ordered Mg₀.₅Cd₀.₅Se [No. 115]
functional: DFT (LDA)
energy of mixing from MgSe and CdSe in the F-43m structure: 1.581 meV/atom

Si2N2O [Cmc21]
functional: r²SCAN0
theoretical smallest direct gap: 7.643 eV

ordered Mg₀.₄Cd₀.₂Zn₀.₄S [No. 119]
functional: DFT-HSE06
theoretical smallest direct gap: 3.364 eV

Nb₂MoZn [No. 123], -0.75% uniaxial strain along [110]
functional: PET-OMat-S (machine-learned potential)
lowest optical phonon at the zone centre (negative if imaginary): 123.3 cm⁻¹

MgHfIrTl [No. 216]
functional: DFT-PBEsol
elastic constant C44: 80.51 GPa
Poisson's ratio (Hill average): 0.400

Pb₂NH [No. 164]
functional: DFT-HSE06
volume: 17.5 Å³/atom

Hg₃Ga₃Sb₂AsTe₃ [No. 8]
functional: DFT-r2SCAN
volume: 30.7 Å³/atom

LiHgBiF₆ [No. 143]
functional: SevenNet-l3i5 (machine-learned potential)
elastic constant C44: 25.99 GPa
Poisson's ratio (Hill average): 0.320
longitudinal speed of sound in a polycrystal: 3.224 km/s
transverse speed of sound in a polycrystal: 1.659 km/s
elastic Debye temperature: 236.1 K

As₄SeS₃Br₄ [No. 8]
functional: TASK
hole mass (harmonic mean over directions): 1.600 m_e

MoPtS₂Te₂ [No. 156]
functional: DFT (LDA)
density of states within about 0.2 eV of the Fermi level: 0.902 states/eV per atom
spin polarisation near the Fermi level: 7.72 %
largest spin moment on one atom: 0.395 μB

Ti₂Rh₂BiAs [No. 115]
functional: DFT-PBEsol
hole mass (harmonic mean over directions): 0.597 m_e
shear modulus (Hill average): 51.76 GPa
Young's modulus (Hill average): 139.6 GPa
elastic constant C11: 227.6 GPa
elastic constant C12: 109.5 GPa

AgInSeS [No. 24]
functional: PET-OMat-S (machine-learned potential)
highest zone-centre vibration of the computed cell: 284.6 cm⁻¹
energy of mixing from AgInSe2 and AgInS2 in the I-42d structure: 3.018 meV/atom

ordered CdGeAs₀.₅P₁.₅ [No. 5], +2% uniaxial strain along [100], other dimensions held
functional: DFT-HSE06
theoretical band gap: 1.21 eV

ordered RbSi₀.₅Ge₀.₅H₃ [No. 6]
functional: DFT-r2SCAN
static dielectric constant: 6.2

ordered MgSe₀.₅Te₀.₅ [No. 166]
functional: PET-OMAD-S (machine-learned potential)
remark: without LO-TO splitting
highest zone-center phonon frequency: 297 cm-1

cubic perovskite strontium ferrate(IV)
functional: rVV10+U
net magnetic moment: 0.80 μB/atom
observed: saturation moment per atom = 0.7 μB (in a saturating field, 4 K, pulsed-field magnetization along [111])

Cs3AuI2 [I4/mmm]
functional: r²SCAN+D3(BJ)
hole mass (harmonic mean over directions): 1.294 m_e

CsCdSb [No. 194]
functional: DFT-HSE06
formation energy: -0.47 eV/atom

Mg3ZnSn2O8 [P-3m1]
functional: r²SCAN+rVV10
volume: 11.9 Å³/atom

In₂Ga₃BP₆ [No. 25]
functional: r²SCAN+D4
theoretical band gap: 0.64 eV

Li₃SbSe₃S [No. 8]
functional: DFT-HSE06
lowest optical phonon at the zone centre (negative if imaginary): 66.87 cm⁻¹

ScNbO₄ (scandium niobate) [No. 88]
functional: DFT-r2SCAN
volume: 10.9 Å³/atom

La₂InFeO₆ [No. 148]
functional: DFT (LDA)
remark: not the ground state
net magnetic moment: 0.50 μB/atom

Rb₃Cr₃Te₅S [No. 8]
functional: PET-OMat-S (machine-learned potential)
volume: 29.8 Å³/atom